Calculated properties

Q: What does PET-OMat-S+D3(BJ) (machine-learned potential) give for R-Nb2O5 (C2/m) (+2.4% uniaxial strain along [001])?
A: The strain-induced change in total energy is 4.130 meV/atom and the uniaxial stress (tension positive) is 3.527 GPa.

Q: What does r2SCAN meta-GGA give for Mn1 Rh1 Zr2 (Immm, No. 71)?
A: The density of states within about 0.4 eV of the Fermi energy is 0.489 states/eV per atom and the relative energy vs. the P4/mmm ordering with 33% heteroatomic pairs is 43.02 meV/atom.

Task: estimate the DFT (PBEsol) result for Au2 Ge2 Np1 (I4/mmm, No. 139) (uniaxial [100] strain of +0.75%) (remark: not the ground state).
Answer: average volume per atom 19.4 Å³/atom

Task: estimate the mBEEF result for Cd1 Mg4 S3 Te2 (Imm2, No. 44).
Answer: E_f -1.21 eV/atom

Q: What does DFT (PBEsol) give for Ce3Pt4Ge2Si2 (Immm)?
A: The density of states within about 0.4 eV of the Fermi energy is 2.512 states/eV per atom, the spin polarisation near the Fermi level is 13.48 % and the maximum local spin moment is 0.364 μ_B.

Q: What does r2SCAN meta-GGA give for Au2 Ge1 O4 Sr1 (I222, No. 23)?
A: The calculated min. direct gap is 1.429 eV.

Task: estimate the WC result for Ca2MgS3 (P-3m1).
Answer: average volume per atom 20.8 Å³/atom

Q: What does r2SCAN meta-GGA give for Ge3 Si1 (P3m1, No. 156) (+3% biaxial strain parallel to (0001), zero out-of-plane strain)?
A: The strain-induced change in total energy is 22.50 meV/atom and the mean biaxial stress (tension positive) is 5.282 GPa.

Task: estimate the HSE06 hybrid DFT result for Al3 N2 P2 Sb1 (P3m1, No. 156).
Answer: calculated Eg 0.00 eV

Task: estimate the r2SCAN+D3(BJ) result for C16H8N2 (P-1, No. 2) (at 2 gigapascals) (remark: without LO-TO splitting).
Answer: highest optical phonon frequency at Γ 3229 1/cm

Task: estimate the r2SCAN meta-GGA result for N8 Ti3 Y5 (R-3m, No. 166) (uniaxial [1-100] strain of -1.6%).
Answer: average volume per atom 12.3 Å³/atom

Q: What does r2SCAN meta-GGA give for Ca3 Hf1 O7 Ti1 (I4mm, No. 107) (at 12 gigapascals)?
A: The reciprocal of the direction-averaged inverse hole effective mass is 1.310 m_e.

When C2H7N3O2 (P-1) at ambient pressure is measured, the volume is 7.98 Å³/atom (293 K, diffraction).
Task: estimate the r2SCAN+D3(BJ) result for C2H7N3O2 (P-1, No. 2) (at 2 gigapascals).
Answer: average volume per atom 7.1 Å³/atom

Task: estimate the rVV10 result for Co4 Fe2 Mn1 Ni2 (P3m1, No. 156) (remark: doubtful).
Answer: density of states within about 0.2 eV of the Fermi energy 1.415 states/eV per atom, spin polarisation near the Fermi level -29.85 % and maximum local spin moment 2.108 μ_B

Q: What does HISS give for As1 Co1 La1 (I4_1md, No. 109)?
A: The calculated Eg is 0.00 eV.

Q: What does HISS give for C3H3BrN2O3 (P21/m) (+1% biaxial strain in the (001) plane) (remark: doubtful)?
A: The reciprocal of the direction-averaged inverse hole effective mass is 2.679 m_e.

Task: estimate the r2SCANh result for SrSbS4 (P-1) (+3% biaxial strain in the (001) plane, other dimensions held).
Answer: calculated min. direct gap 1.948 eV

Q: What does HSE06+D3(BJ) give for C15H10O2 (P-1, No. 2) (at 1 gigapascals)?
A: The calculated min. direct gap is 2.417 eV.

Task: estimate the HSE06 hybrid DFT result for Cl6 Cs1 I1 (R-3, No. 148) ((0001)-plane biaxial strain: -4.5%) (remark: doubtful: two programs disagree under PBEsol).
Answer: optical reflectance for 589 nm light 14.28 %

As measured, C2H6Cd (P21/c) has a volume of 11.16 Å³/atom (150 K, diffraction).
Task: estimate the r2SCAN+D4+SOC result for C2H6Cd (P2_1/c, No. 14).
Answer: average volume per atom 10.1 Å³/atom

Q: What does SevenNet-l3i5 (machine-learned potential) give for As1 Ga2 Sb1 (P3m1, No. 156)?
A: The average volume per atom is 26.6 Å³/atom.

Task: estimate the DFT-LDA result for chalcopyrite AuInSe2.
Answer: calculated Eg 0.00 eV

Q: What does HSE12 give for S1 Se2 Zn3 (P3m1, No. 156)?
A: The calculated Eg is 2.91 eV.

Q: What does r2SCAN meta-GGA give for Co1 Si1 Zr1 (Pnma, No. 62) ((100)-plane biaxial strain: +1.5%)?
A: The density of states within about 0.4 eV of the Fermi energy is 0.677 states/eV per atom, the strain-induced change in total energy is 7.445 meV/atom and the mean biaxial stress (tension positive) is 5.244 GPa.